Calculated properties

NbMoB [Cmcm], (170) surface
functional: GGA-PBEsol
surface energy: 3.44 J/m2

KSrBi₂ [C2/m]
functional: r²SCAN
formation energy: -0.65 eV/atom

U2TcN2 [I4/mmm]
functional: r²SCAN
elongation of the equilibrium shape: 1
flatness of the equilibrium shape: 1.082
share of the equilibrium shape on its main form of face: 32 %
mean surface energy of the equilibrium shape: 1.63 J/m²
formation energy of a 5 nm particle: -0.981 eV per atom
sphericity of the equilibrium shape: 0.95

Pd2Pt5Zn [I4/mmm], (114) surface
functional: r²SCAN
remark: on (114), next to Pt
barrier to splitting adsorbed H2S in r2SCAN: 0.07 eV
transition-state energy for splitting H2S in r2SCAN: -0.798 eV

Ba2CaAs2 [Cmcm]
functional: r2SCAN+rVV10
computed least direct gap: 0.99 eV
computed band gap with spin-orbit coupling: 0.97 eV

Bi₂Ge₂Te₅ [P3m1], nonmagnetic calculation
functional: r2SCAN+D4
formation energy: -0.15 eV/atom
measured: Bi2Ge2Te5 (P-3m1): formation enthalpy = -210 kJ/mol (powder, 298 K, EMF of concentration cells)

Tb₂SbSe [Pmmn]
functional: r2SCAN+rVV10
density: 8.08 g/cm³
energy above competing phases: 9 meV/atom
states at Fermi level: 0.31 per eV per atom

CaV₂O₆(20-1) slab [C2/m]
functional: r²SCAN
ionization energy: 8.55 eV

Y₅Mo₂O₁₂ [C2/m]
functional: r²SCAN
elongation of the equilibrium shape: 1.29
flatness of the equilibrium shape: 1.21
share of the equilibrium shape on its main form of face: 52 %
mean surface energy of the equilibrium shape: 1.218 J/m²
formation energy of a 5 nm particle: -3.216 eV per atom
sphericity of the equilibrium shape: 0.89

calcite-type CdCO₃
functional: HSE
computed least direct gap: 5.69 eV
computed band gap with spin-orbit coupling: 4.83 eV

Ti₃C₂N [Immm]
functional: GGA-PBEsol
density: 5.19 g/cm³
energy above competing phases: -5 meV/atom
states at Fermi level: 0.27 per eV per atom

Zr₃Te₂ [I4/mmm]
functional: rev-vdW-DF2
density: 6.99 g/cm³
energy above competing phases: 53 meV/atom
states at Fermi level: 0.56 per eV per atom

Zr₄CoCu(111) slab [I422]
functional: r²SCAN
surface energy: 1.87 J/m2

SrRuSi₂ [P2₁/m]
functional: r2SCAN+rVV10
net magnetic moment: 0.00 μB/atom

La2Rh2Zn15 [R-3m]
functional: r²SCAN
formation energy: -0.36 eV/atom

SnS₃ [P2₁/m]
functional: optB86b-vdW
formation energy: -0.23 eV/atom

BaY₂CoO₅ [Pnma]
functional: r2SCAN+U
energy of a vacancy of O in a face: 3.58 eV

MgAg₅Zn₄ [P4/mmm]
functional: r²SCAN
shear modulus: 30 GPa
Young's modulus: 81 GPa

B2 FeSi, titanium dissolved at low concentration
functional: r²SCAN
heat of solution of Ti: -1.45 eV
heat of solution of Ti at saturation: 0.13 eV
change of volume by one atom of Ti: 4.2 Å³

Mg₅Te₄Se [P3m1]
functional: evGW0
computed band gap: 3.73 eV

TaNiB(010) slab [Cmcm], nonmagnetic calculation
functional: r²SCAN
surface energy: 3.04 J/m2

Bi₂Mg₄O₉ [P-3c1], Na at an interstitial site (Naᵢ)
functional: r²SCAN
remark: may include the filling of a band
binding energy of one added Na atom: 0.66 eV
voltage for one added Na atom: 0.66 V

YAlTeO₆ [P312]
functional: r²SCAN
net magnetic moment: 0.00 μB/atom

6H-SiC [P63mc]
functional: r²SCAN
electronic permittivity by r2SCAN: 6.61
measured: electronic permittivity = 6.7 (6H, 300 K)

Ba₃SiO₅ [I4/mcm]
functional: a fit to the RPA's screening (on r2SCAN's bands)
inverse range of the screening: 1.38 Å⁻¹

K₂PdTe₂ [Immm]
functional: r2SCAN+rVV10
volume: 31.9 Å³/atom

Pb3(PO4)2 [C2/c]
functional: HSE
formation energy: -1.95 eV/atom
measured: formation enthalpy = -620.3 kcal/mol (single crystal, 298 K)

V₄Zn₅ [I4/mmm]
functional: r²SCAN
bulk modulus: 113 GPa

Hg₃SeS₂ [C2]
functional: r²SCAN
net magnetic moment: 0.00 μB/atom

BaZnOS [Cmcm]
functional: r²SCAN
binding energy of a hydrogen-like donor: 41.5 meV
orbital radius of a hydrogen-like donor: 11.5 Å
static permittivity that screens a point charge: 15.0

Zr₂CSe MAX phase [P6₃/mmc]
functional: r²SCAN
bulk modulus: 159 GPa

D022 VAl₃(112) slab
functional: r²SCAN
work function: 4.35 eV